DFT results

GFN1-xTB (tight binding) predicts that AlGaInP3 (space group No. 156) has a stiffness matrix element C44 of 28.83 GPa.
SevenNet-l3i5 (machine-learned potential) gives N3NbTa2 (space group No. 174) a stiffness matrix element C44 of 159.9 GPa.
PET-OMAD-S (machine-learned potential) predicts that TaNbSi (space group P3m1) has a stiffness matrix element C44 of 86.73 GPa, a Poisson's ratio (Hill) of 0.353, a longitudinal acoustic velocity (polycrystalline average) of 4.968 km/s, an aggregate shear-wave velocity VS of 2.367 km/s and a ΘD (elastic) of 306.7 K.
PBE+D3(BJ) predicts that AsClMg2 (space group No. 160) has a stiffness matrix element C44 of 11.55 GPa, a Poisson's ratio (Hill) of 0.357, a longitudinal acoustic velocity (polycrystalline average) of 3.909 km/s, an aggregate shear-wave velocity VS of 1.841 km/s and a ΘD (elastic) of 208.1 K.
r2SCAN+rVV10 predicts that Mo (space group No. 229) has a stiffness matrix element C44 of 109.8 GPa, a Poisson's ratio (Hill) of 0.298, a longitudinal acoustic velocity (polycrystalline average) of 6.665 km/s, an aggregate shear-wave velocity VS of 3.575 km/s and a ΘD (elastic) of 475.7 K. In experiments on it, the C44 is 110 GPa (bcc, single crystal, 298 K), the Poisson's ratio is 0.307, the longitudinal speed of sound is 6.29 km/s (293 K), the transverse speed of sound is 3350 m/s (bcc) and the Debye temperature is 450 K (low-temperature value).
MACE-MPA-0 (machine-learned potential) gives CrTe2Ti (space group No. 164) (remark: doubtful: it relaxed to a cell whose proportions differ from the given one's by over 8%) a stiffness matrix element C44 of 55.43 GPa, a Poisson's ratio (Hill) of 0.333, a longitudinal acoustic velocity (polycrystalline average) of 3.919 km/s, an aggregate shear-wave velocity VS of 1.961 km/s and a ΘD (elastic) of 231.2 K.
SevenNet-0 (machine-learned potential) gives CoO3Y (space group No. 161) a stiffness matrix element C44 of 14.80 GPa, a Poisson's ratio (Hill) of 0.306, a longitudinal acoustic velocity (polycrystalline average) of 3.240 km/s, an aggregate shear-wave velocity VS of 1.712 km/s and a ΘD (elastic) of 254.0 K.
PET-OMAD-S (machine-learned potential) predicts that B2SiTi3 (space group No. 194) has a stiffness matrix element C44 of 129.6 GPa.
DFT-PBEsol gives B2 WMo (space group Pm-3m) a stiffness matrix element C44 of 131.5 GPa, a Poisson's ratio (Hill) of 0.293, a longitudinal acoustic velocity (polycrystalline average) of 5.750 km/s, an aggregate shear-wave velocity VS of 3.109 km/s and a ΘD (elastic) of 414.4 K.
MACE-MPA-0 (machine-learned potential) predicts that SSeSnZn (space group No. 160) (remark: doubtful: it relaxed to a cell whose proportions differ from the given one's by over 8%) has a stiffness matrix element C44 of 0.38 GPa and a Poisson's ratio (Hill) of 0.351.
MACE-MPA-0 (machine-learned potential) gives Hf5CAs4 (space group R-3m) a stiffness matrix element C44 of 101.1 GPa, a Poisson's ratio (Hill) of 0.284, a longitudinal acoustic velocity (polycrystalline average) of 4.697 km/s, an aggregate shear-wave velocity VS of 2.580 km/s and a ΘD (elastic) of 326.2 K.
DFT-PBEsol predicts that NbZn3 (space group No. 221) (keeping the MnZn3 lattice) has a stiffness matrix element C44 of 146.5 GPa, a Poisson's ratio (Hill) of 0.288, a longitudinal acoustic velocity (polycrystalline average) of 6.450 km/s, an aggregate shear-wave velocity VS of 3.521 km/s and a ΘD (elastic) of 497.7 K.
PET-OMAD-S (machine-learned potential) predicts that NZr (space group No. 194) has a stiffness matrix element C44 of 88.30 GPa, a Poisson's ratio (Hill) of 0.283, a longitudinal acoustic velocity (polycrystalline average) of 7.252 km/s, an aggregate shear-wave velocity VS of 3.990 km/s and a ΘD (elastic) of 574.3 K. Measurements on NZr (B1, Fm-3m) find a Debye temperature of 515 K (calorimetric, computed per mole of metal atoms only, low-temperature specific heat). Measurements on NZr (Fm-3m) find a Poisson's ratio of 0.25.
SevenNet-l3i5 (machine-learned potential) predicts that FeMn2Pd (space group No. 123) has a stiffness matrix element C44 of 50.86 GPa, a Poisson's ratio (Hill) of 0.378, a longitudinal acoustic velocity (polycrystalline average) of 5.446 km/s, an aggregate shear-wave velocity VS of 2.411 km/s and a ΘD (elastic) of 337.9 K.
DFT-PBEsol predicts that rock-salt LuTe (space group Fm-3m) has a stiffness matrix element C44 of 3.24 GPa and a Poisson's ratio (Hill) of 0.370.
DFT-PBE gives Ru (space group Fm-3m) a stiffness matrix element C44 of 251.8 GPa, a Poisson's ratio (Hill) of 0.242, a longitudinal acoustic velocity (polycrystalline average) of 6.818 km/s, an aggregate shear-wave velocity VS of 3.976 km/s and a ΘD (elastic) of 547.1 K. In the lab, Ru (hcp, P63/mmc) shows a Poisson's ratio of 0.25, a longitudinal speed of sound of 6534 m/s, or 6.534 km/s and a transverse speed of sound of 3740 m/s, or 3.74 km/s. In the lab, Ru (hexagonal, P63/mmc) shows a Debye temperature of 600 K (approximate).
MACE-MPA-0 (machine-learned potential) predicts that ordered In0.5Al1.5O3 (space group No. 146) has a stiffness matrix element C44 of 98.90 GPa, a Poisson's ratio (Hill) of 0.272, a longitudinal acoustic velocity (polycrystalline average) of 8.345 km/s, an aggregate shear-wave velocity VS of 4.672 km/s and a ΘD (elastic) of 725.9 K.
GFN1-xTB (tight binding) predicts that As2B4PSb (space group No. 160) has a stiffness matrix element C44 of 99.89 GPa, a Poisson's ratio (Hill) of 0.195, an empirical Vickers hardness estimate of 17.30 GPa, a longitudinal acoustic velocity (polycrystalline average) of 7.572 km/s, an aggregate shear-wave velocity VS of 4.659 km/s and a ΘD (elastic) of 641.2 K.
PET-OMat-S (machine-learned potential) gives Cu2H6Li (space group No. 150) a stiffness matrix element C44 of 24.17 GPa, a Poisson's ratio (Hill) of 0.259, a longitudinal acoustic velocity (polycrystalline average) of 5.375 km/s, an aggregate shear-wave velocity VS of 3.067 km/s and a ΘD (elastic) of 528.2 K.
r2SCAN+rVV10 gives L12 NbRu3 (space group No. 221) a stiffness matrix element C44 of 182.9 GPa, a Poisson's ratio (Hill) of 0.292, a longitudinal acoustic velocity (polycrystalline average) of 6.547 km/s, an aggregate shear-wave velocity VS of 3.548 km/s and a ΘD (elastic) of 482.7 K.
DFT (LDA) predicts that B2 AlRu (space group No. 221) has a stiffness matrix element C44 of 139.7 GPa, a Poisson's ratio (Hill) of 0.281, a longitudinal acoustic velocity (polycrystalline average) of 6.901 km/s, an aggregate shear-wave velocity VS of 3.806 km/s and a ΘD (elastic) of 537.8 K. Experiment gives AlRu (Pm-3m) a Poisson's ratio of 0.28 (polycrystal, experimental column of Table 8).
MACE-MPA-0 (machine-learned potential) gives Pb2NbTiO6 (space group P4mm) a stiffness matrix element C44 of 17.60 GPa, a Poisson's ratio (Hill) of 0.301, a longitudinal acoustic velocity (polycrystalline average) of 3.446 km/s, an aggregate shear-wave velocity VS of 1.840 km/s and a ΘD (elastic) of 255.1 K.
PET-OMat-S (machine-learned potential) predicts that CHf5N5Nb (space group No. 156) has a stiffness matrix element C44 of 175.4 GPa, a Poisson's ratio (Hill) of 0.261, a longitudinal acoustic velocity (polycrystalline average) of 5.958 km/s, an aggregate shear-wave velocity VS of 3.390 km/s and a ΘD (elastic) of 494.0 K.
PET-OMat-S (machine-learned potential) predicts that MoN2Zr (space group No. 166) has a stiffness matrix element C44 of 185.6 GPa, a Poisson's ratio (Hill) of 0.381, a longitudinal acoustic velocity (polycrystalline average) of 6.902 km/s, an aggregate shear-wave velocity VS of 3.030 km/s and a ΘD (elastic) of 457.6 K.
PET-OMAD-S (machine-learned potential) predicts that ordered Y3In0.5Al0.5N4 (space group No. 111) has a stiffness matrix element C44 of 44.33 GPa, a Poisson's ratio (Hill) of 0.376, a longitudinal acoustic velocity (polycrystalline average) of 5.789 km/s, an aggregate shear-wave velocity VS of 2.579 km/s and a ΘD (elastic) of 340.4 K.
DFT-PBEsol predicts that B2 AgMg (space group Pm-3m) (on the lattice of AgCd) has a stiffness matrix element C44 of 55.98 GPa. Experimentally, unstrained AgMg (B2, Pm-3m) has a C44 of 48 GPa (single crystal, 298 K).
MACE-MPA-0 (machine-learned potential) predicts that MgZnSe2 (space group P3m1) has a stiffness matrix element C44 of 17.24 GPa.
SevenNet-l3i5 (machine-learned potential) gives Br12Cs4GaNb (space group No. 166) a stiffness matrix element C44 of 2.44 GPa, a Poisson's ratio (Hill) of 0.305, a longitudinal acoustic velocity (polycrystalline average) of 1.703 km/s, an aggregate shear-wave velocity VS of 0.902 km/s and a ΘD (elastic) of 87.72 K.
PET-MAD-S 1.6 (machine-learned potential) predicts that ordered Ga0.5Al0.5Sb (space group No. 115) (keeping the GaAlBi2 lattice) has a stiffness matrix element C44 of 31.78 GPa, a Poisson's ratio (Hill) of 0.190, a longitudinal acoustic velocity (polycrystalline average) of 3.915 km/s, an aggregate shear-wave velocity VS of 2.422 km/s and a ΘD (elastic) of 249.8 K.
DFT-PBE predicts that rock-salt NTi (space group No. 225) has a stiffness matrix element C44 of 159.3 GPa, a Poisson's ratio (Hill) of 0.232, a longitudinal acoustic velocity (polycrystalline average) of 9.904 km/s, an aggregate shear-wave velocity VS of 5.850 km/s and a ΘD (elastic) of 907.8 K. In the lab, it shows a C44 of 170 GPa (cubic), a Poisson's ratio of 0.25, a longitudinal speed of sound of 9.4 km/s (Brillouin scattering), a transverse speed of sound of 5.72 km/s (Brillouin scattering) and a Debye temperature of 636 K (B1, calorimetric, computed per mole of metal atoms only, low-temperature specific heat).
SevenNet-l3i5 (machine-learned potential) gives Ni3PtSi8 (space group No. 123) a stiffness matrix element C44 of 21.88 GPa.
PET-MAD-S 1.6 (machine-learned potential) gives BrF4P (space group No. 129) a stiffness matrix element C44 of 4.73 GPa.